{"formula": "iron thiophosphate", "sg": "C2/m", "xc": "DFT-PBE", "remark": "without LO-TO splitting", "top optical phonon [cm-1]": 551, "experiment": "highest zone-centre phonon 579 cm⁻¹ (single crystal, 295 K, Raman)"}
{"formula": "ceria (ceric oxide)", "xc": "DFT (LDA)", "remark": "without LO-TO splitting", "top optical phonon [cm-1]": 446, "experiment": "highest zone-centre phonon 462 cm⁻¹ (cubic fluorite, powder, Raman spectroscopy)"}
{"formula": "Ba2CuTeO6", "sg": "C2/m", "xc": "DFT-PBEsol", "remark": "without LO-TO splitting", "top optical phonon [cm-1]": 654}
{"formula": "tetrapotassium hexaniobate", "sg": "Pna21", "xc": "BLYP", "remark": "without LO-TO splitting", "top optical phonon [cm-1]": 870}
{"formula": "potassium gadolinium fluoride (K3GdF6)", "sg": "P21/c", "xc": "rVV10", "remark": "without LO-TO splitting", "top optical phonon [cm-1]": 449}
{"formula": "chalcopyrite ZnGeP2", "sg": "I-42d", "xc": "OFR2", "remark": "without LO-TO splitting", "top optical phonon [cm-1]": 390, "experiment": "highest zone-centre phonon 399 cm⁻¹ (optical phonon spectroscopy)"}
{"formula": "cadmium monoxide", "sg": "Fm-3m", "xc": "vdW-DF2", "remark": "without LO-TO splitting", "top optical phonon [cm-1]": 210, "experiment": "highest zone-centre phonon 262 cm⁻¹ (rocksalt, infrared measurements)"}
{"formula": "rock-salt SrSe", "sg": "Fm-3m", "xc": "SCAN", "remark": "without LO-TO splitting", "top optical phonon [cm-1]": 141, "experiment": "zone-centre TO phonon 141 cm⁻¹"}
{"formula": "delafossite CuInO2", "sg": "R-3m", "xc": "MS2", "remark": "without LO-TO splitting", "top optical phonon [cm-1]": 664, "experiment": "highest zone-centre phonon 678 cm⁻¹ (3-layer polytype, powder, Raman)"}
{"formula": "rock-salt TmTe", "sg": "Fm-3m", "case": "4f electrons in the valence", "xc": "DFT-PBEsol", "remark": "without LO-TO splitting", "top optical phonon [cm-1]": 133, "experiment": "zone-centre TO phonon 115 cm⁻¹ (IR reflectivity)"}
{"formula": "ferroelectric sodium nitrite", "xc": "B3LYP", "remark": "without LO-TO splitting", "top optical phonon [cm-1]": 1386, "experiment": "highest zone-centre phonon 1327 cm⁻¹ (powder, Raman)"}
{"formula": "orthorhombic PdSe2", "sg": "Pbca", "xc": "optB88-vdW", "remark": "without LO-TO splitting", "top optical phonon [cm-1]": 243, "experiment": "highest zone-centre phonon 271.5 cm⁻¹ (orthorhombic puckered pentagonal layered, 300 K, Raman)"}